r2SCAN+rVV10 predicts that Y$_{2}$Zn$_{5}$Si [P2$_{1}$/m, #11] has a net magnetic moment of 0.0 μB per atom.

r2SCAN, against HSE06's band edges predicts that substitutional Bi on the Si site (BiSi) in SiO$_{2}$ [Ibam, #72] has a defect's acceptor level, above the valence-band top of 3.49 eV and a defect's deepest level, from the nearer band edge of 3.49 eV.

r2SCAN+U predicts that orthorhombic Cr$_{2}$Mo$_{3}$O$_{12}$ has a net magnetic moment of 0.0 μB per atom.

HSE06 hybrid DFT gives BiSiTe3 [R-3] a calculated least direct gap of 1.24 eV and a calculated band gap with spin-orbit coupling of 0.40 eV. Experimentally, it has a band gap of 0.25 eV (infrared absorption edge).

HSE06 hybrid DFT gives Ba$_{5}$SrMo$_{4}$O$_{18}$ [C2, #5] a calculated band gap of 4.4 eV.

HSE06 hybrid DFT predicts that Li2SrSiS4 [I-42m] has a calculated least direct gap of 3.78 eV and a calculated band gap with spin-orbit coupling of 3.78 eV. When Li2SrSiS4 (I-42m) is measured, the band gap is 3.94 eV (tetragonal).

r2SCAN meta-GGA predicts that Ba3US7 [Imm2] has a bulk modulus of 47 GPa.

r2SCAN meta-GGA gives an Er$_{2}$OS$_{2}$(10-2) slab [P2$_{1}$/c, #14] (remark: 4f levels left out) a semilocal electron affinity of 2.80 eV and a semilocal ionisation energy of 5.83 eV.

r2SCAN meta-GGA predicts that LaPdGa [Pnma] has a density of 8.03 g/cm³, an energy above competing phases of -27 meV/atom, a cohesive energy of 4.51 eV/atom and a states at Fermi level of 0.45 per eV per atom.

r2SCAN meta-GGA gives Nb$_{4}$Al$_{3}$C$_{6}$ [P6$_{3}$/mmc, #194] a bulk modulus of 243 GPa.

G0W0@r2SCAN, before the exciton gives Ba2Sc2O5 [Pbam] a calculated band gap by G0W0, before the exciton of 4.59 eV.

r2SCANh predicts that MgHg$_{7}$Zn$_{24}$S$_{32}$ [Cm, #8] has a formation energy of -0.9 eV per atom.

r2SCAN meta-GGA predicts that Na$_{2}$CuO$_{2}$ [Immm, #71] has a net magnetic moment of 0.0 μB per atom.

derived from a search for surface states (r2SCAN) gives Ag$_{2}$BeSnS$_{4}$ [I-42m, #121] (remark: may differ on a face or cut of like energy) a share of the crystal's semilocal gap that the face keeps of 100 %.

r2SCAN meta-GGA gives Pd$_{16}$O [I-43m, #217] a volume of 15 Å³ per atom.

r2SCAN meta-GGA predicts that CaAlSiH [P3m1, #156] has a net magnetic moment of 0.0 μB per atom.

r2SCAN meta-GGA predicts that FeIn$_{31}$O$_{32}$ [I4mm, #107] (remark: the magnetic order is undecided) has a largest atomic moment of 3.70 μB, a magnetisation of 0.05 T and a lead of parallel spins over the best other order of 0.0 meV per magnetic atom.

r2SCAN+U predicts that an Y$_{2}$W$_{2}$O$_{7}$(010) slab [C2/m, #12] (remark: with the H2O split) has an adsorption energy of H2O on a metal or metalloid ion of -2.04 eV and an adsorption energy of H2O on a metal or metalloid ion less that of NH3 of -0.47 eV.

r2SCAN meta-GGA predicts that Zr$_{36}$Pb$_{12}$SiO$_{11}$ [P2/m, #10] (spin-unpolarized) has a formation energy of -1.2 eV per atom.

r2SCAN meta-GGA gives YZr [Pbcm, #57] a shear modulus of 28 GPa and a Young's modulus of 72 GPa.

r2SCAN meta-GGA predicts that ZrGe$_{2}$O$_{6}$ [P-31m, #162] has a formation energy of -2.4 eV per atom.

r2SCAN+rVV10 gives K2InBi [Pbcm] a density of 4.62 g/cm³, an energy above competing phases of 9 meV/atom, a cohesive energy of 2.20 eV/atom and a states at Fermi level of 0.12 per eV per atom.

r2SCAN+rVV10 predicts that CsCu$_{2}$TaSe$_{4}$ [Ama2, #40] has a density of 5.79 g/cm³, an energy above competing phases of -21 meV/atom and a cohesive energy of 4.41 eV/atom.

HSE06 hybrid DFT gives Zn$_{4}$Fe$_{4}$Rh$_{3}$SiO$_{16}$ [P-1, #2] a net magnetic moment of 0.0 μB per atom.

band alignment in G0W0 (on r2SCAN's bands) gives a CaInO$_{2}$Cl(001) slab [C2/m, #12] an ionisation energy by G0W0 of 7.74 eV and an electron affinity by G0W0 at the most stable face of 2.65 eV.

HSE06 hybrid DFT predicts that Ca$_{5}$Cu$_{2}$N$_{4}$ [P4/ncc, #130] has a calculated least direct gap of 1.21 eV.

HSE06 hybrid DFT gives Sc$_{4}$Ti$_{3}$O$_{12}$ [P-1, #2] a calculated band gap of 4.5 eV.

r2SCAN+U, scaled to measurement gives ZnMoTeO$_{6}$ [P2$_{1}$2$_{1}$2, #18] an energy of Mn²⁺'s emission from r2SCAN+U of 1.87 eV.

HSE06 hybrid DFT gives GaPSe$_{4}$ [P-42c, #112] a calculated band gap of 2.2 eV.

r2SCAN+rVV10 predicts that a Cu$_{2}$CdSnSeS$_{3}$(010) slab [Cm, #8] (remark: on (010), S next to Cd, H to S) has a barrier to splitting adsorbed H2S in the try's functional of 0.25 eV and a transition-state energy for splitting H2S in the try's functional of -0.69 eV.

r2SCAN meta-GGA gives Ni$_{8}$ZnSi$_{2}$ [C2/m, #12] a density of 8.30 g/cm³, an energy above competing phases of 64 meV/atom, a cohesive energy of 4.67 eV/atom and a states at Fermi level of 0.60 per eV per atom.

r2SCAN+rVV10 predicts that Ca$_{2}$ZnBi$_{2}$ [Cmc2$_{1}$, #36] (remark: another defect is cheaper) has an energy of the cheapest swap of two unlike atoms of 1.77 eV.